First-principles data

Task: estimate the r2SCAN result for AlZn2Y3Mg3 (No. 189).
Answer: calculated E_gap 0.00 eV

Task: estimate the r²SCANh result for GaInCu2O4 (No. 51).
Answer: calculated E_gap 1.65 eV

Q: What does HSE06 give for Zn2MgF6 (No. 162)?
A: The calculated E_gap is 6.98 eV.

Task: estimate the GW (G₀W₀@HSE06) result for Al3InP4 (No. 115) (P = 1 GPa).
Answer: calculated E_gap 2.51 eV

Task: estimate the r²SCAN+D3(BJ) result for Zn2MgS2Se (No. 156).
Answer: calculated E_gap 2.27 eV

Task: estimate the WC result for Mn3VNb2 (No. 123).
Answer: calculated E_gap 0.00 eV

Task: estimate the GW (G₀W₀@PBEsol) result for BaSI (No. 12).
Answer: calculated E_gap 3.13 eV

Q: What does r2SCAN give for AlIn4N2P3 (No. 160)?
A: The calculated E_gap is 0.00 eV.

Q: What does SCAN give for CuPdMgSi (No. 216)?
A: The calculated E_gap is 0.00 eV.

Q: What does HSE06 give for BeBa3N2O (No. 123)?
A: The calculated E_gap is 1.43 eV.

Task: estimate the HSE06 result for ZnCdMg2Se4 (No. 160).
Answer: calculated E_gap 2.29 eV

Task: estimate the HSE03 result for Al6RuNiRh4 (No. 139).
Answer: calculated E_gap 0.00 eV

Q: What does HSE06 give for HgZnSe2 (No. 8) (+2% uniaxial deformation along [001], cell otherwise fixed)?
A: The calculated E_gap is 0.85 eV.

Q: What does LDA+SOC give for InScN2 (No. 166) (P = 9 GPa)?
A: The calculated E_gap is 1.76 eV.

Task: estimate the LDA result for AlAu2Zn (No. 8).
Answer: calculated E_gap 0.00 eV

Q: What does HSE06 give for In2Au2Sb (No. 164) ([11-20] axis strained uniaxially by -3%)?
A: The calculated E_gap is 0.00 eV.

Task: estimate the HSE06 result for ScLi3As2 (No. 164) (constrained to the Li3YAs2 lattice).
Answer: calculated E_gap 0.49 eV

Q: What does B1WC give for PtNiF6 (No. 148)?
A: The calculated E_gap is 3.69 eV.

Q: What does HSE06 give for SnMgPb2Te4 (No. 160) (-1% isotropic strain within the (11-20) plane)?
A: The calculated E_gap is 0.62 eV.

Task: estimate the GW (G₀W₀@r²SCAN) result for R-Nb2O5 (No. 12).
Answer: calculated E_gap 3.80 eV
When Nb2O5 (phase not stated) is measured, the band gap is 3.49 eV (approximate).

Q: What does PBEsol give for CuAsO4 (I-4)?
A: The calculated E_gap is 0.64 eV.

Task: estimate the rev-vdW-DF2 result for SrNa2SiS3Se (Cm).
Answer: calculated E_gap 2.76 eV

Task: estimate the PBEsol result for zinc-blende BP (-2.4% isotropic strain within the (111) plane).
Answer: calculated E_gap 0.89 eV
In the lab, unstrained BP (F-43m) shows a band gap of 2.0 eV (298 K).

Task: estimate the HSE06 result for chalcopyrite MgSiP2 (I-42d).
Answer: calculated E_gap 2.00 eV
In experiments on it, the band gap is 2.34 eV (chalcopyrite, UV-vis-NIR transmittance).

Task: estimate the r2SCAN result for PbCd2S2Te (No. 44).
Answer: calculated E_gap 1.31 eV

Task: estimate the PBEsol result for YGa2AlN4 (Pmm2).
Answer: calculated E_gap 1.58 eV

Task: estimate the GLLB-SC result for NiAs-type BaO (No. 194) (-1% isotropic strain within the (10-10) plane).
Answer: calculated E_gap 5.30 eV
As measured, unstrained BaO (Fm-3m) has a band gap of 4.2 eV (single crystal).

Task: estimate the HSE12s result for As3PS6 (Pm).
Answer: calculated E_gap 1.23 eV

Task: estimate the HSE06 result for 3C-SiC (F-43m).
Answer: calculated E_gap 2.25 eV
Experiment gives it a band gap of 2.2 eV (β (cubic, diamond-type)).

Task: estimate the HSE06 result for Zn4MgSeTe4 (No. 44) (constrained to the CdZn4SeTe4 lattice).
Answer: calculated E_gap 2.22 eV

Task: estimate the LDA result for Ga2In2P3Sb (No. 35).
Answer: calculated E_gap 0.00 eV

Task: estimate the DD-RSH-CAM result for AlInSi2O7 (C2).
Answer: calculated E_gap 7.71 eV